Simulation summary

| compound | space group | case | method | atomic volume [Å3/atom] | measured |
|---|---|---|---|---|---|
| Ga2PSb | P3m1 | +0.5% uniaxial strain along [1-100] | PBEsol | 24.2 | - |
| zinc-blende BP | - | - | WC | 11.6 | volume = 11.77 Å³/atom (diffraction) |
| ordered Sn₀.₄Ge₀.₆S₀.₄Se₀.₆ | R3m | uniaxially strained by -2.25% along [0001] | HSEsol | 22.6 | - |
| Au₂AgCsSe₂ | C2/m | - | r²SCAN+D3(BJ)-ATM | 30.6 | - |
| GaPtCa₂O₆ | R3̄ | under 16 GPa pressure | PBEsol | 10.4 | - |
| In₃Cd₂NaBa₆ | Immm | ε_biax = -1% in the (010) plane | HISS+SOC | 39.5 | - |
| carobbiite (KF) | - | ε_biax = +0.8% in the (111) plane | HSE06 | 19.6 | unstrained KF (Fm-3m): volume = 19.11 Å³/atom (diffraction) |
| SnMgLi₂Se₄ | I4̄ | - | PBEsol | 25.4 | - |
| Cu₂SiSe₃ | Imm2 | - | optB86b-vdW | 21.0 | - |
| AlB₂ | P6/mmm | uniaxially strained by -1.2% along [112̄0] | LDA | 8.2 | - |
| Hg4Se3S | Amm2 | - | MACE-MPA-0 (machine-learned potential) | 31.7 | - |
| TaAs | I4₁md | uniaxially strained by +1.5% along [001] | PBEsol | 17.1 | - |
| Cu2B2SSe3 | C2 | - | PET-MAD-S 1.6 (machine-learned potential) | 16.2 | - |
| ordered Sc₀.₅Ga₀.₂₅Al₀.₂₅N | C2/m | under 2 GPa pressure | r2SCAN | 10.1 | - |
| lautite (CuAsS) | Pnma | - | r2SCAN | 19.3 | volume = 19.35 Å³/atom (298 K, diffraction) |
| Mo₂P₃ | P6̄m2 | - | PBEsol | 15.2 | - |
| CuCoRuTa | F4̄3m | - | r²SCAN+rVV10 | 13.2 | - |
| GaAuHf₄N₂ | P6̄m2 | - | PBEsol | 15.3 | - |
| Au₂BaSb₂ | P2₁/m | - | LDA | 25.6 | - |
| InV₂N | P6₃/mmc | - | MACE-MPA-0 (machine-learned potential) | 12.9 | - |
| Ta2Li | P21/m | at 10 GPa | HSE06 | 16.0 | - |
| Rb2TiF4Cl2 | C2/m | - | r2SCAN | 21.2 | - |
| ordered ZnGa₁.₅Al₀.₅O₄ | R3̄m | ε_biax = -3% in the (0001) plane | r2SCAN | 9.7 | - |
| TaNa₃Se₄ | I4̄2m | - | r2SCAN | 32.1 | - |